{"formula": "Sn2SeS3", "sg": "P-3m1", "case": "sheet, 3 layers", "xc": "PBE+D3(BJ)", "remark": "doubtful", "directional harmonic mean hole mass ⟨1/m_h*⟩⁻¹ [m_e]": 0.501}
{"formula": "rubidium bromide", "sg": "P4/mmm", "case": "selenium dopant on a bromine site (Se_Br), +1% equibiaxial strain parallel to (001), Se doping level 25%", "experiment": "undoped RbBr (Fm-3m): band gap 7.7 eV (single crystal)", "xc": "r²SCAN", "remark": "doubtful: it relaxed to a cell whose proportions differ from the given one's by over 8%", "theoretical largest energy gap near the Fermi level [eV]": 3.494, "theoretical energy of the lowest unoccupied state relative to the highest occupied state [eV]": 0.000}
{"formula": "eta-Sn₄Au", "sg": "Ccce", "xc": "r²SCAN", "mean density of states in a window of roughly ±0.4 eV centred on E_F [states/eV per atom]": 0.368}
{"formula": "B11 AgZr", "case": "indium dopant on a silver site (In_Ag), 1 out of 16", "xc": "r²SCAN", "remark": "doubtful", "ΔE_sub [eV]": -0.06}
{"formula": "Cu2Sb", "sg": "P4/nmm", "case": "(001) surface, 18.5 Å film", "xc": "LDA", "remark": "doubtful: it includes the strain energy of another functional's geometry", "surface energy [J m-2]": 0.75}
{"formula": "ordered Ta₀.₅Nb₀.₅P (010)", "sg": "Imm2", "case": "t_film = 10.0 Å", "xc": "PBE", "vacuum work function [eV]": 4.66}
{"formula": "Mn₂SrP₂ (11-20)", "sg": "P-3m1", "case": "t_film = 3.8 Å", "xc": "PBEsol", "total magnetic moment per atom [μ_B/atom]": 1.27}
{"formula": "Hf3P2", "sg": "Pnma", "case": "Nb substituting for Hf (site 1 of 3), 1 in 24", "xc": "PBE", "mean density of states in a window of roughly ±0.4 eV centred on E_F [states/eV per atom]": 0.452}
{"formula": "MnP-type NiSi", "sg": "Pnma", "case": "(100) surface, 10.2 Å film", "xc": "PBE", "surface energy [J m-2]": 2.13}
{"formula": "Pt2CdZn", "sg": "P4/mmm", "case": "(110) surface, 4.1 Å film", "xc": "LDA", "mean density of states in a window of roughly ±0.2 eV centred on E_F [states/eV per atom]": 0.340}
{"formula": "zirconium nitride", "sg": "P6₃/mmc", "case": "phosphorus dopant on a nitrogen site (P_N), with 5.56% phosphorus", "xc": "PBEsol", "mean density of states in a window of roughly ±0.4 eV centred on E_F [states/eV per atom]": 0.270}
{"formula": "gamma-indium monoselenide", "case": "two-dimensional crystal, 2 layers thick", "xc": "optB88-vdW", "conduction-band effective mass [m_e]": 0.15}
{"formula": "TaNO (100)", "sg": "C2/m", "case": "t_film = 6.2 Å", "xc": "PBEsol", "electron affinity (EA) [eV]": 5.04}
{"formula": "ordered AlP₀.₂₅As₀.₇₅", "sg": "Pmm2", "case": "neutral arsenic-on-aluminum antisite defect (As_Al) (next to 4 As), 32-atom host supercell, chemical potentials taken from the elemental phases", "xc": "LDA", "remark": "doubtful: it includes the strain energy of another functional's geometry", "ΔE_f [eV]": 2.24}
{"formula": "wurtzite gallium arsenide (10-10)", "case": "t_film = 13.7 Å", "experiment": "GaAs (F-43m): ionisation energy 5.4 eV (clean surface prepared in UHV, approximate)", "xc": "LDA", "IP [eV]": 5.06}
{"formula": "niobium diselenide", "sg": "R-3m", "case": "two-dimensional crystal, 2 layers thick", "xc": "PBE+D3(BJ)", "cleavage energy [J m-2]": 0.58}
{"formula": "InGaN2", "sg": "P-4m2", "xc": "GFN1-xTB (tight binding)", "bulk modulus K [GPa]": 87}
{"formula": "SiO2", "sg": "Cc", "experiment": "SiO2 (P42/mnm): optical gap 8.75 eV (single crystal, 290 K, optical absorption threshold)", "xc": "HSE06@PBE", "theoretical lowest direct band-gap energy E_dir [eV]": 7.423}
{"formula": "Sn₂NiAg (10-10)", "sg": "P-3m1", "case": "t_film = 14.3 Å", "xc": "LDA", "remark": "doubtful: it includes the strain energy of another functional's geometry", "surface energy [J m-2]": 1.08}
{"formula": "Fe3Ga", "case": "(111) film, about 8 Å thick, with Ni for the outermost Fe", "xc": "r2SCAN+rVV10", "total magnetic moment per atom [μ_B/atom]": 1.20}
{"formula": "ordered Si₁.₂₅Ge₁.₇₅N₄", "sg": "P1", "case": "carbon dopant on a nitrogen site (C_N) (site 10 of 16), 1 out of 16", "xc": "PBE", "length of lattice vector a [Å]": 5.889, "lattice parameter b [Å]": 8.131, "c [Å]": 8.125, "mean dopant-site bond length (CN = 3) [Å]": 1.878, "relative change in volume per atom [%]": 1.219}
{"formula": "InGaO3", "sg": "R-3", "case": "(0001) surface, 4.8 Å film", "xc": "PBE0@PBE", "IP [eV]": 6.98}
{"formula": "scandium tantalate (010)", "sg": "P-1", "case": "t_film = 15.3 Å", "xc": "HSE06", "IP [eV]": 4.57}
{"formula": "PtCoSi₄ (11-20)", "sg": "R-3m", "case": "t_film = 7.7 Å", "xc": "PBE", "mean density of states in a window of roughly ±0.2 eV centred on E_F [states/eV per atom]": 0.451}